Simulation summary

Fe3CoSi4 (space group R3, no. 146) was studied in PBEsol, where its mean density of states in a window of roughly ±0.2 eV centred on EF equals 0.804 states/eV per atom, its spin polarization P close to the Fermi level equals 13.43 %, its Hill-averaged shear modulus GH equals 131.6 GPa, its Young's modulus (Voigt–Reuss–Hill average) equals 330.8 GPa, its c11 equals 406.5 GPa and its c12 equals 142.1 GPa.
Al2CoCu2 (space group I4/mmm, no. 139) was studied in vdW-DF, where its mean density of states in a window of roughly ±0.2 eV centred on EF equals 0.330 states/eV per atom, its spin polarization P close to the Fermi level equals 10.79 % and its highest spin magnetic moment among all atomic sites equals 0.406 μ_B.
As measured, SrRuO3 (Pnma) at ambient pressure has an ordered moment of 1.4 μB (for Ru, neutron powder diffraction). tetragonal perovskite SRO (space group I4/mcm, no. 140) (at p = 3 GPa) was studied in BEEF-vdW, where its mean density of states in a window of roughly ±0.2 eV centred on EF equals 0.371 states/eV per atom, its spin polarization P close to the Fermi level equals -55.41 % and its highest spin magnetic moment among all atomic sites equals 1.393 μ_B.
Zr2Al3 (space group Fdd2, no. 43) was studied in HSE06, where its mean density of states in a window of roughly ±0.2 eV centred on EF equals 0.389 states/eV per atom.
Within OFR2, FeB4 (space group Pnnm) (+2% uniaxial strain along [010]) is found to have a mean density of states in a window of roughly ±0.2 eV centred on EF of 0.350 states/eV per atom, an elastic strain energy of 5.708 meV/atom and a tension-positive uniaxial stress of 12.95 GPa.
VFeNi2 (space group P4/mmm, no. 123) (+1% equibiaxial strain in (001), other strain components zero) was studied in rev-vdW-DF2 (remark: doubtful), where its mean density of states in a window of roughly ±0.2 eV centred on EF equals 0.831 states/eV per atom, its average Fermi velocity equals 1.834 10⁵ m/s, its spin polarization P close to the Fermi level equals -87.43 % and its highest spin magnetic moment among all atomic sites equals 1.509 μ_B.
ordered Zr0.8Ti0.2Mg (space group P4/mmm, no. 123) (+1% (001) biaxial strain) was studied in HSE12, where its mean density of states in a window of roughly ±0.2 eV centred on EF equals 0.307 states/eV per atom.
Sn6CuTe2 (space group P-62m, no. 189) was studied in LDA, where its mean density of states in a window of roughly ±0.2 eV centred on EF equals 0.504 states/eV per atom.